Q: What does PET-OMat-S (machine-learned potential) give for Cu3 Ti2 (space group I4/mmm)?
A: The V/N is 13.9 Å^3/atom.
Experiment gives it a volume of 13.77 Å³/atom (diffraction).

Task: estimate the DFT (r2SCAN) result for Mg3HgO2S2 (space group C2).
Answer: V/N 17.5 Å^3/atom

Task: estimate the DFT (r2SCAN) result for Co1 Sn1 Ti1 (space group P6<sub>3</sub>/mmc).
Answer: V/N 15.4 Å^3/atom
In the lab, Co1 Sn1 Ti1 (F-43m) shows a volume of 17.97 Å³/atom (diffraction).

Q: What does PET-OMAD-S (machine-learned potential) give for Ca2 Ga1 Ru1 (space group R3m)?
A: The V/N is 28.1 Å^3/atom.

Q: What does PET-MAD-S 1.6+D3(BJ) (machine-learned potential) give for Ge3 S1 Se5 (space group P31m)?
A: The V/N is 22.2 Å^3/atom.

Task: estimate the PET-OMAD-S (machine-learned potential) result for Sn4GeC3 (space group Cm).
Answer: V/N 18.7 Å^3/atom

Task: estimate the EAM (force field) result for Fe4Co5Al3 (space group Imm2).
Answer: V/N 12.2 Å^3/atom

Q: What does PET-MAD-S 1.6+D3(BJ) (machine-learned potential) give for O8 Sn3 Ti1 (space group Immm)?
A: The V/N is 11.6 Å^3/atom.

Task: estimate the DFT (PBEsol) result for ordered Cs<sub>0.5</sub>K<sub>0.5</sub>NaTe<sub>0.75</sub>Se<sub>0.25</sub> (space group Pm).
Answer: V/N 35.4 Å^3/atom

Q: What does SevenNet-0 (machine-learned potential) give for Nb8 Pb1 (space group I4/mmm)?
A: The V/N is 18.9 Å^3/atom.

Q: What does hybrid DFT (HSE06) give for ordered BaScAuTe<sub>0.5</sub>Se<sub>2.5</sub> (space group Pm)?
A: The V/N is 27.0 Å^3/atom.

Task: estimate the MACE-MPA-0 (machine-learned potential) result for ordered Sc<sub>0.25</sub>In<sub>0.5</sub>Al<sub>0.25</sub>N (space group R3m).
Answer: V/N 11.5 Å^3/atom